formula  space group  system  theory  atomic volume [A^3/atom]  observed
ZrGa2-type Al₂Ti  -  -0.75% biaxial strain in the (001) plane  DFT (LDA)  15.0  unstrained Al2Ti (Cmmm): volume = 16.09 Å³/atom (diffraction)
Sn₃HfF₁₀ (tin hafnium fluoride)  Pmmm, #47  -  DFT (PBE)  14.0  -
wurtzite CdSe  P63mc  -0.75% biaxial strain in the (0001) plane  DFT (PBEsol)  27.8  unstrained CdSe (P63mc): volume = 28.05 Å³/atom (diffraction)
half-Heusler TaFeSb  F-43m  -  DFT (PBEsol)  17.0  -
Sn (tin)  Ia-3, #206  -  WC  32.0  Sn (I41/amd): volume = 27.06 Å³/atom (298 K, diffraction)
Y₃GaAlN₅ (yttrium gallium aluminum nitride)  Cm, #8  -  MACE-MPA-0 (machine-learned potential)  12.9  -
inverse perovskite AlSc₃N  -  -  DFT (PBE)  17.3  -
Fe₇Pd intermetallic  Cmmm, #65  -1% uniaxial strain along [100]  DFT (PBE)  12.2  -
Al₂PAs  Cm, #8  -1.6% biaxial strain in the (001) plane  PET-OMat-S (machine-learned potential)  21.6  -
In₂GaAl₅N₈ (indium gallium aluminum nitride)  P3m1, #156  -1.6% biaxial strain in the (0001) plane  PET-MAD-S 1.6 (machine-learned potential)  11.5  -
FeAl  Pm-3m  -  CHGNet 0.3.0 (machine-learned potential)  11.8  volume = 12.32 Å³/atom (diffraction)
B2 TaRu  Pm-3m  -  rSCAN  15.7  volume = 16.19 Å³/atom (diffraction)